r²SCAN-L predicts that C1 In1 Sc2 Sn1 in P4/mmm, #123 has an average volume per atom of 19 A^3/atom.

MACE-MPA-0 (machine-learned potential) predicts that Nb1 Pt6 V1 in P4/mmm, #123 has a frequency of the lowest Γ-point optical mode (negative values denote imaginary frequencies) of 81.61 cm-1.

PBEsol predicts that S1 Se2 Zn3 in P3m1, #156 has an average volume per atom of 21 A^3/atom.

PBEsol gives C4 Ge1 Si3 in Amm2, #38 (P = 6 GPa) a calculated Eg (direct) of 2.447 eV.

HSE06 predicts that F4 K2 Mn1 in I4/mmm, #139 has a calculated VBM–CBM gap of 3.8 eV.

PET-MAD-S 1.6 (machine-learned potential) gives Mo15 Se19 Sn2 in R-3c, #167 (-3% equibiaxial strain in (0001)) (remark: without LO-TO splitting) a top zone-centre optical mode of 278 cm-1.

MACE-MPA-0 (machine-learned potential) gives Al1 Fe1 Se4 Sr1 in P4/nbm, #125 a formation energy per atom of -0.9 eV per atom.

HSE06 gives Pb3Zn3S2Se4 in P-3m1 (remark: doubtful: so small a gap may close between the k-points) a calculated VBM–CBM gap of 0.0 eV.

PBE0 gives Ag2 Bi1 In4 Sb1 Se4 in C222, #21 (constrained to the Ag2In4BiSbTe4 lattice) a calculated Eg (direct) of 0.372 eV.

vdW-DF3-opt1 gives Sn3 Te4 in R-3m, #166 a DOS within ~0.2 eV of EF of 0.234 states/eV per atom.

r2SCAN gives Ni1 Pt2 Si3 Ti3 in Cc, #9 an average volume per atom of 16 A^3/atom.

PBEsol predicts that Ba5Cd in C2/m has a formation energy per atom of -0.1 eV per atom.

r²SCAN+rVV10 predicts that Ge5 Se7 in C2/m, #12 (remark: doubtful) has a DOS within ~0.4 eV of EF of 0.253 states/eV per atom.

PBEsol gives Ti2NiF9 in P-3m1 an average volume per atom of 15 A^3/atom.

HSE06 predicts that Mg5 Na1 in P6/mmm, #191 has a calculated VBM–CBM gap of 0.0 eV.

HSE06 predicts that F2 O3 Sr2 Ti1 in P4/nmm, #129 has a unit cell dimension a of 3.776 angstrom, a unit-cell parameter c of 15.81 angstrom, a crystallographic density Dx of 4.552 g cm⁻³ and a mean nearest-neighbor separation of 2.155 angstrom. When F2 O3 Sr2 Ti1 (P4/nmm) is measured, a = 3.805, c = 15.566 Å (295 K, powder XRD).

r2SCAN gives Mg2RhAl in P63/mmc a crystallographic density Dx of 4.232 g cm⁻³, a mean nearest-neighbor separation of 2.677 angstrom, a unit cell dimension a of 4.319 angstrom, a unit-cell parameter c of 8.672 angstrom and a mean Rh-site bond distance (CN = 11) of 2.780 angstrom.

r2SCAN gives Au1 Cu1 Sn1 in R-3m, #166 a formation energy per atom of 0.0 eV per atom.

PBEsol gives Al9 Cu4 Pt2 in P-3m1, #164 an average volume per atom of 15 A^3/atom.

PET-MAD-S 1.6 (machine-learned potential) gives Au2InPd7Sn2 in Cm (at 20 GPa) an average volume per atom of 15 A^3/atom.

SCAN predicts that Pb1 Pd2 in P63/mmc, #194 has a DOS within ~0.2 eV of EF of 0.478 states/eV per atom.

PET-OMat-S (machine-learned potential) gives Mn1 Nb2 Ru3 in P4/mmm, #123 (remark: not the ground state; without LO-TO splitting) a top zone-centre optical mode of 251 cm-1.

r2SCAN gives As4GeS8 in F-43m (at 1.5 GPa) a calculated Eg (direct) of 1.648 eV.

PBE0-1/3 predicts that Ba2PbTe3 in P-3m1 (+2% biaxial strain in the (0001) plane) has a calculated VBM–CBM gap of 3.1 eV.